Crystal; Symmetry; System; Method; Remark; Calculated band gap [eV]; lab value
B₅As₃Sb₂; C2; -; HISS; -; 1.89; -
Ru₂CoNi₂Al₅ intermetallic; P4mm; -; r²SCAN+rVV10; -; 0.00; -
In₃Al₂PSb₄; Cm; (0 1 0) surface plane, 8.8 Å film; MS-PBEl; -; 1.03; -
indium tin antimonide InSn₂Sb; I-42d; (1 1 0) surface plane, 9.3 Å film; DFT-HSE06; -; 0.00; -
BaAgSF; P4/nmm; (1 0 0) surface plane, 8.4 Å film; DFT-HSE06; -; 2.39; -
In3Ga4AlAs8; Pm; -; SCAN; doubtful: the gap is so narrow that the bands may be crossed or inverted; 0.09; -
Rb₂ZrCl₄Br₂; I4/m; (1 0 1) surface plane, 6.0 Å film; DFT-r2SCAN; -; 3.75; bulk Rb2ZrCl4Br2 (alloy, Fm-3m): optical gap 3.78 eV (optical band gap)
barium palladium arsenide BaPdAs; P-6m2; -; DFT-HSE06; -; 0.00; -
Ti₅NbRu₆ intermetallic; Immm; (0 0 1) surface plane, 13.0 Å film; r²SCAN+SOC; -; 0.00; -
Ti₂CSb; R-3m; (11-20) surface plane, 9.6 Å film; DFT-HSE06; -; 0.00; -
Si4CSnGe2; Cm; -; DFT-HSE06; -; 0.00; -
tin mercury sulfide SnHg₃S₄; P-43m; -; HISS+SOC; -; 1.18; -
WMoTe₂SSe; -; nanosheet; PBE0@PBE; -; 2.43; -
sodium indium oxide Na₅InO₄; Pmmn; (0 1 0) surface plane, 11.4 Å film; DFT-PBEsol; -; 1.44; -
chalcopyrite CdSnSb₂; -; (1 1 0) surface plane, 4.6 Å film; DFT-PBEsol; -; 0.70; -
GdScGe; I4/mmm; (100) surface, 4.2 Å film; HSE12s; -; 0.00; -